First-principles data

NaMn2O4 (P2/m, #10) was studied in r²SCAN+U, where its volume equals 12.2 Å³/atom.
K2HgSiSe4 (I-42m) was studied in r²SCAN+rVV10, where its volume equals 26.7 Å³/atom.
MgCuAl (Pnma, #62) was studied in DFT-LDA, where its volume equals 15.4 Å³/atom.
Within GGA-PBEsol, SrRhCuGe2 (I-4m2, #119) is found to have a volume of 18.4 Å³/atom.
ScMoC2 (P63/mmc, #194) was studied in GGA-PBEsol, where its volume equals 10.8 Å³/atom.
Na3LuTiO5 (C2) was studied in HSE, where its volume equals 12.0 Å³/atom.
ZnTiH2Se4 (P-1, #2) was studied in r²SCAN+D4, where its volume equals 21.4 Å³/atom.
Li5InB3 (C2/m, #12) was studied in r²SCAN, where its volume equals 13.9 Å³/atom.
Experiment gives GeBr2 (P21/c) a volume of 30.49 Å³/atom (diffraction). Within r²SCAN+rVV10, GeBr2 (P-3m1) is found to have a volume of 29.1 Å³/atom.
Within r²SCAN, LaPdGe2 (Cmcm, #63) is found to have a volume of 21.2 Å³/atom.
Within r²SCAN+rVV10, RbTlTeO3 (P21/c, #14) is found to have a volume of 20.7 Å³/atom.
CsS2O4 (P21/c) was studied in r²SCAN, where its volume equals 20.4 Å³/atom.
Lu2ScIn (P4/mmm, #123) was studied in r²SCAN, where its volume equals 25.3 Å³/atom.
In experiments on PbZnF6 (R-3), the volume is 13.86 Å³/atom (diffraction). PbZnF6 (R-3, #148) was studied in r²SCAN, where its volume equals 13.8 Å³/atom.
hexagonal Laves phase ScRu2 was studied in r²SCAN+rVV10, where its volume equals 16.0 Å³/atom.
SrLaOs2N4 (I4/mmm, #139) was studied in r²SCAN, where its volume equals 14.4 Å³/atom.
Mg3SiO (Pm-3m, #221) was studied in HSE, where its volume equals 14.7 Å³/atom.
Within r²SCAN+rVV10, ZnIr2Se4 (Fd-3m, #227) is found to have a volume of 20.4 Å³/atom.
Within r²SCAN, TiRuP (P-62m) is found to have a volume of 13.7 Å³/atom.
MgTeO4 (I41md, #109) was studied in r²SCAN, where its volume equals 11.0 Å³/atom.
Within r²SCAN, PdCuAl2 (Fm-3m, #225) is found to have a volume of 13.6 Å³/atom.
Pt4Hg2Si (P4/mmm, #123) was studied in r²SCAN, where its volume equals 16.7 Å³/atom.
Mg6PdAl2 (P-62m, #189) was studied in GGA-PBE, where its volume equals 19.8 Å³/atom.
Within r²SCAN, Zr3Ta2C5 (R-3m, #166) is found to have a volume of 12.2 Å³/atom.
LuAl2Si2 (P-3m1, #164) was studied in r²SCAN, where its volume equals 19.2 Å³/atom.
Within r²SCAN, Pt2Cu2BeSi (P4/mmm, #123) is found to have a volume of 12.5 Å³/atom.
Within r²SCAN, K2TiWO6 (R3m, #160) is found to have a volume of 12.2 Å³/atom.
CsCl-type LaIn (Pm-3m) was studied in r²SCAN, where its volume equals 31.0 Å³/atom.
Within r²SCAN+rVV10, NiPd2Te6 (P-31m) is found to have a volume of 23.9 Å³/atom.
When NiCu2Zn (P4/mmm) is measured, the volume is 12.01 Å³/atom (diffraction). NiCu2Zn (P4/mmm, #123) was studied in r²SCAN, where its volume equals 11.5 Å³/atom.
Within r²SCAN, KTi2CO2 (P-3m1, #164) is found to have a volume of 11.5 Å³/atom.
CaCdSn2O6 (R3, #146) was studied in HSE, where its volume equals 13.2 Å³/atom.